Within r²SCAN, monoclinic K3FeC6N6 is found to have an electron density of states mass of 7.4 m_e, an effective density of conduction states at 300 K of 5.1e+20 per cm³, a distance to the next conduction band of its spin of 0.00 eV, a distance to the conduction bottom of the other spin of 3.22 eV, a hole mass of 26 m_e and a hole density of states mass of 11 m_e. Within r²SCAN, Rh3SrGe2 (Imma, #74) is found to have an interband ε2 (3 eV) of 8.5 and an interband ε2 (5 eV) of 6.5. SnCdCu2SeS3 (Cm, #8) was studied in r²SCAN, where its shear modulus equals 24.6 GPa, its Young's modulus equals 65.8 GPa, its Poisson ratio equals 0.34, its density equals 5.04 g/cm³, its hydrostatic bulk modulus equals 68.7 GPa and its universal anisotropy index equals 0.96. Within r²SCAN, Pt2Mo-type Ni2V (Immm, #71) is found to have a volume of 11.1 Å³/atom. Measurements on it find a volume of 11.57 Å³/atom (diffraction). Fe8Ti4GeSi3 (R-3m, #166) was studied in r²SCAN shifted to the HSE06 gap, where its theoretical onset above band gap equals 0.10 eV, its onset of direct absorption at 10 per μm equals 2.35 eV, its direct absorption at 589 nm equals 6.0 per μm and its efficiency of an ideal solar cell 0.5 μm thick by direct absorption equals 21.5 %. C13H18N8 (P-1, #2) was studied in r²SCAN+rVV10, where its electron density of states mass equals 3.5 m_e, its effective density of conduction states at 300 K equals 1.7e+20 per cm³, its distance to the next conduction band equals 0.21 eV, its hole mass equals 8.3 m_e, its hole density of states mass equals 7.1 m_e and its effective density of valence states at 300 K equals 4.7e+20 per cm³. TlSeO4 (R32, #155) was studied in r²SCAN, where its mean electron effective mass equals 0.77 m_e. Within r²SCAN, Pd2CoTi3 (P4/mmm, #123) is found to have a magnetisation of 0.26 T and a spin polarisation at Fermi level of 28 %. Within r²SCAN+rVV10, Ga2AgTlCl8 (R-3, #148) is found to have a distance to the next valence band of 0.00 eV. NiKPS4 (P42/mnm, #136) was studied in r²SCAN+rVV10 shifted to the HSE06 gap, where its refractive index at long wavelengths equals 2.02, its electronic permittivity equals 4.06, its refractive index at 589 nm equals 2.09, its birefringence at long wavelengths equals 0.169, its birefringence at 589 nm equals 0.201 and its Abbe number equals 17. Within r²SCAN+rVV10, K3Po2S (P-62m, #189) is found to have a reflectance (450 nm) of 32 %, a reflectance (550 nm) of 38 %, a reflectance (633 nm) of 38 % and a reflectance (650 nm) of 38 %. Within r²SCAN, Y2NiAl4Si2 (I4/mmm) is found to have a nearest neighbours (Ni–Al) of 2.43 Å, a nearest neighbours (Al–Si) of 2.70 Å and a nearest neighbours (Y–Si) of 2.94 Å. Pt4Ca2LiSi3 (P-4m2, #115) was studied in r²SCAN, where its plasma frequency equals 4.38 eV, its rms Fermi velocity equals 5.19 ×10⁵ m/s, its resistivity times mean free path equals 13.9 ×10⁻¹⁶ Ω m², its lowest plasma frequency equals 3.29 eV, its highest plasma frequency equals 4.84 eV and its resistivity times mean free path along best axis equals 11.1 ×10⁻¹⁶ Ω m². Sn7Ru3 (Im-3m, #229) was studied in r²SCAN, where its interband ε2 (3 eV) equals 20 and its interband ε2 (5 eV) equals 17. Within r²SCAN, Zn12Cu5Ba2 (R-3m, #166) is found to have a plasma frequency of 3.82 eV, a rms Fermi velocity of 5.42 ×10⁵ m/s, a resistivity times mean free path of 20.3 ×10⁻¹⁶ Ω m², a lowest plasma frequency of 3.44 eV, a highest plasma frequency of 4.47 eV and a resistivity times mean free path along best axis of 15.6 ×10⁻¹⁶ Ω m². Within r²SCAN, Pt3IrNb12 (Pmmm, #47) is found to have a volume of 17.2 Å³/atom. Within r²SCAN, Ca2Pd3Au4 (Fmmm) is found to have a states at the Fermi level per eV per atom of its element (Ca 3d) of 0.16, a states at the Fermi level per eV per atom of its element (Pd 4d) of 0.33 and a states at the Fermi level per eV per atom of its element (Au 5d) of 0.054. Within r²SCAN, AuCuLa2 (Pmn21, #31) is found to have an elastic constant (C44) of 9.5 GPa, an elastic constant (C55) of 20.6 GPa and an elastic constant (C66) of 19.9 GPa. AgPtLa (Cmcm, #63) was studied in r²SCAN, where its interband ε2 (0.5 eV) equals 29, its interband ε2 (0.75 eV) equals 26, its interband ε2 (1 eV) equals 26, its interband ε2 (1.25 eV) equals 23, its interband ε2 (1.5 eV) equals 17 and its interband ε2 (2 eV) equals 15. Within r²SCAN+U, Sc2NiGeO6 (R3, #146) is found to have a mean Bader charge (Ni) of 1.33 e, a mean Bader charge (Sc) of 2.12 e, a mean Bader charge (Ge) of 2.51 e and a mean Bader charge (O) of -1.34 e. Within r²SCAN, Ir2MgLa3 (Ibam, #72) is found to have a plasma frequency of 2.52 eV, a rms Fermi velocity of 3.41 ×10⁵ m/s, a resistivity times mean free path of 29.6 ×10⁻¹⁶ Ω m², a lowest plasma frequency of 2.06 eV, a highest plasma frequency of 3.07 eV and a resistivity times mean free path along best axis of 22.7 ×10⁻¹⁶ Ω m². Within r²SCAN+U, CrVO4-type VPO4 is found to have a mean electron effective mass of 4.10 m_e. WTiGe (Pnma, #62) was studied in r²SCAN, where its formation energy equals -0.39 eV/atom. TlGdP2O8 (I-4m2, #119) was studied in r²SCAN, where its volume equals 12.2 Å³/atom.